According to r²SCAN, zirconium monosulfide (P4/nmm) has a volume of 18.0 Å3/atom. In the lab, it shows a volume of 19.88 Å³/atom (diffraction).
At the r²SCAN level, UPtSn (P-62m) (under uniaxial strain of +1% in the [1-100] direction) shows a volume of 22.7 Å3/atom. Experiment gives unstrained UPtSn (F-43m) a volume of 24.14 Å³/atom (diffraction).
According to SevenNet-l3i5+D3(BJ) (machine-learned potential), C6H6ClNO (P2_1) (remark: doubtful: it relaxed to a cell whose proportions differ from the given one's by over 8%) has a volume of 10.0 Å3/atom.
According to GGA-PBEsol, PdNi (Cmcm) (spins ferromagnetic) has a volume of 12.7 Å3/atom.
According to MACE-MPA-0 (machine-learned potential), ScZr2In3 (Cmmm) (-2.4% biaxial strain parallel to (010)) has a volume of 21.8 Å3/atom.
According to GGA-PBEsol, La2OSeF2 (R-3m) (at p = 4 GPa) has a volume of 17.3 Å3/atom.
At the r²SCAN level, InGaAl2O6 (Cm) shows a volume of 10.4 Å3/atom.
According to r²SCAN, MgMnAu2 (Fm-3m) has a volume of 16.9 Å3/atom.
According to HSE, IrPt4Al5 (P4/mmm) has a volume of 14.2 Å3/atom.
According to MACE-MPA-0+D3(BJ) (machine-learned potential), lutetium chloride (Pmmn) has a volume of 26.0 Å3/atom.
At the HSE06+D3(BJ) level, C12H12Br2Cl2AuN2 (P-1) (under uniaxial strain of -1.2% in the [100] direction) shows a volume of 12.4 Å3/atom.
At the GGA-PBEsol level, TiIr (P4/mmm) shows a volume of 14.6 Å3/atom. Experiment gives it a volume of 15.21 Å³/atom (diffraction).
According to WC, hcp hafnium has a volume of 21.8 Å3/atom. In the lab, it shows a volume of 22.38 Å³/atom (diffraction).
According to GGA-PBEsol, Rb2LaInO4 (P2/m) has a volume of 17.3 Å3/atom.
At the r²SCAN level, Ba3OS2 (P-3m1) (P-3m1-ordered, unlike-pair fraction 33%) shows a volume of 28.7 Å3/atom.
According to GGA-PBEsol, L12 Cu3Al has a volume of 11.9 Å3/atom.
At the SevenNet-0 (machine-learned potential) level, EuCuAs (I4_1md) shows a volume of 21.6 Å3/atom.
At the HSE level, SrCaAg2AsP (P-3m1) (-1.5% biaxial strain parallel to (0001)) shows a volume of 22.5 Å3/atom.
At the r²SCAN level, Ca5MgTe5S (Cm) shows a volume of 30.1 Å3/atom.
At the HSE level, Y2IrZn (P4/mmm) shows a volume of 21.6 Å3/atom.
At the vdW-DF3-opt1 level, IrCo4Al5 (P4/mmm) shows a volume of 11.7 Å3/atom.
At the rVV10 level, NbMo3SSe7 (P3m1) (+0.8% biaxial strain in the (0001) plane) shows a volume of 21.6 Å3/atom.
According to MS-B86bl, Nb3WAl2B2 (P3m1) has a volume of 14.8 Å3/atom.
According to GGA-PBEsol, Ag2In3Bi (Fmm2) has a volume of 22.9 Å3/atom.